Simulation summary

NaBiS2 (11-20) surface in R-3m, 8.0 Å thin film by DFT (LDA) → electron affinity 3.20 eV
CdZn3S2Se2 in P3m1, (11-20) surface, 10.0 Å film by revPBE → electron affinity 3.86 eV
GeSi5 (11-20) surface in P3m1, 7.8 Å film with H-terminated surfaces by revTPSS → electron affinity 3.57 eV
β-Ga2O3 (100) surface, 12.1 Å thin film by DFT-PBE → electron affinity 5.01 eV; vs observed: electron affinity = 4 eV (single crystal, (100) face, photoemission spectroscopy)
HfSn3S4Se4, two-dimensional (2D) nanosheet by DFT-PBEsol → electron affinity 5.84 eV
In2TeSe, two-dimensional (2D) nanosheet by DFT-PBE (remark: doubtful) → electron affinity 4.20 eV
In2Sb2TeSe5, two-dimensional (2D) nanosheet by DFT-HSE06 (remark: doubtful) → electron affinity 4.83 eV
SnGeO4 (001) surface in I4_1/a, 10.7 Å thin film by DFT-PBE → electron affinity 6.37 eV
ScZnAlO4 (11-20) surface in R3m, 6.5 Å thin film by DFT (LDA) → electron affinity 2.95 eV
IrSbTe (010) surface in Pca2_1, 12.8 Å thin film by DFT-PBEsol → electron affinity 4.58 eV
SnSe, two-dimensional (2D) nanosheet by DFT-r2SCAN → electron affinity 3.25 eV
Ruddlesden-Popper Ba2SnO4 (001) surface in I4/mmm, 19.9 Å thin film by HSE06@PBE → electron affinity 1.04 eV
zinc-blende MgSe (110) surface, 10.5 Å thin film by rSCAN → electron affinity 3.19 eV
BiSb3Se3Te3, neutral Se antisite on the Te site (site 3 of 3) in a sheet, supercell of 20 atoms by DFT-PBEsol (remark: doubtful) → electron affinity 4.65 eV
zinc-blende AlN (110) surface, 9.3 Å thin film by PBE+D3 → electron affinity 3.04 eV; vs observed: AlN (P63mc): electron affinity = 1.9 eV
Ca2SnO4 (010) surface in Pbam, 4.8 Å thin film by DFT-PBEsol → electron affinity 2.26 eV
LuScPt2Bi2 (11-20) surface in R3m, 4.7 Å thin film by DFT-r2SCAN → electron affinity 3.62 eV
In8I5Cl3, two-dimensional (2D) nanosheet by vdW-DF-cx (remark: doubtful) → electron affinity 2.91 eV
KSbO3 in R-3, (10-11) surface, 13.6 Å film by PBEsol+D3 → electron affinity 1.80 eV
HfZrO4 in Pmmn, (100) surface, 7.2 Å film by rev-vdW-DF2 → electron affinity 2.68 eV
InGaS3 in R32, (10-10) surface, 5.5 Å film by HSE06@PBE → electron affinity 4.09 eV
ZnO (110) surface in F-43m, 9.7 Å thin film by TPSS → electron affinity 4.60 eV; vs observed: ZnO (P63mc): electron affinity = 4.3 eV (n-type)
Ge2SSe in P2_1/m, two-dimensional (2D) nanosheet, 2-layer slab by rev-vdW-DF2 → electron affinity 3.67 eV
Sb2Se3 in Pnma, two-dimensional (2D) nanosheet, 1 layer thick by r²SCAN+D3(BJ) → electron affinity 4.29 eV; vs observed: Sb2Se3 (Pnma): electron affinity = 4.15 eV
GeSiO4 (010) surface in P2_1/c, 4.4 Å thin film by DFT-PBE → electron affinity 5.56 eV
ZrTiO4 in I41/a, (001) surface, 5.2 Å film by DFT-PBE → electron affinity 4.15 eV
strontianite (SrCO3) in Pnma, (001)-oriented surface, 12.7 Å thin film by PBE+D3 → electron affinity 0.59 eV
rhombohedral Bi2Se3, two-dimensional (2D) nanosheet, 1 layer thick by HSE06@PBE → electron affinity 4.84 eV
LiSbF2Br2 in Pmn21, (100) surface, 3.9 Å film by DFT (LDA) → electron affinity 4.04 eV
PtSSe, two-dimensional (2D) nanosheet by DFT-PBE (remark: doubtful) → electron affinity 4.03 eV
Al2PSb (11-20) surface in R3m, 4.1 Å thin film by DFT (LDA) → electron affinity 3.86 eV
beta-cristobalite SiO2 (110) surface in I-42d, 5.3 Å thin film by DFT-PBE → electron affinity 3.07 eV; vs observed: SiO2 (amorphous): electron affinity = 0.9 eV (298 K)